Simulation summary

TlGaSeTe (Pm)
functional: PBEsol
remark: doubtful: the gap is so narrow that the bands may be inverted
conduction-band effective mass: 0.44 mₑ

FeV2O6 (C2/m)
functional: PBEsol
magnetic moment per atom: 0.44 μ_B/atom

diamond cubic Si (Fd-3m)
functional: PBE+D2
V/N: 19.8 Å3/atom
experiment: volume 20.02 Å³/atom (diffraction)

WTiO4 (Cmmm)
functional: PBE
formation enthalpy: -2.42 eV per atom

InScO3 (P3m1), +1.2% biaxial strain in the (11-20) plane
functional: r2SCAN
V/N: 12.0 Å3/atom

SnGeRhVTe6, sheet, +2.4% biaxial strain in its plane
functional: PBE
remark: doubtful
electron affinity χ: 4.81 eV

MnFe7 (P2/m)
functional: MEAM (force field)
K0: 166 GPa

W2NbCrN4 (P3m1), +2% biaxial strain parallel to (0001), zero out-of-plane strain
functional: r2SCAN
mean NN distance: 2.156 Å
min. W–1NN distance: 2.139 Å
longest W–X distance (X = first-shell neighbor): 2.294 Å

Ti2Ru2AsP (P-6)
functional: MACE-MPA-0 (machine-learned potential)
elastic stiffness c44: 73.54 GPa

ferroelectric lithium tantalate (R3c)
functional: PBE
remark: without LO-TO splitting
highest Γ-point phonon frequency: 886 cm-1

InVP2Cl2 (Pm), +1% biaxial strain in the (100) plane, other dimensions held
functional: rev-vdW-DF2
magnetic moment per atom: 0.33 μ_B/atom

TaMo2B6 (P6/mmm), +4.5% shear strain between [11-20] and [1-100]
functional: PBE
calculated electronic band gap: 0.00 eV

LuVCd (I4mm)
functional: LDA
remark: not the ground state
density of states within about 0.2 eV of the Fermi energy: 1.463 states/eV per atom
mean Fermi speed: 1.723 10⁵ m/s
spin polarisation near the Fermi level: 8.70 %
largest local spin magnetic moment μ_spin: 2.084 μB

L12 Fe3Pt (Pm-3m)
functional: LDA
remark: doubtful
V/N: 11.6 Å3/atom
experiment: volume 14.49 Å³/atom (diffraction)

TiNbO4 (I-4m2)
functional: PBEsol
length of lattice vector a: 3.902 Å
lattice parameter c: 9.569 Å
density: 4.668 g/cc
mean NN distance: 1.988 Å
min. Nb–1NN distance: 1.987 Å
longest Nb–X distance (X = first-shell neighbor): 2.012 Å

monoclinic InGaO3, +3% biaxial strain parallel to (001)
functional: PET-OMat-S+D3(BJ) (machine-learned potential)
E_strained − E_unstrained: 18.26 meV per atom
mean biaxial stress (tension positive): 7.478 GPa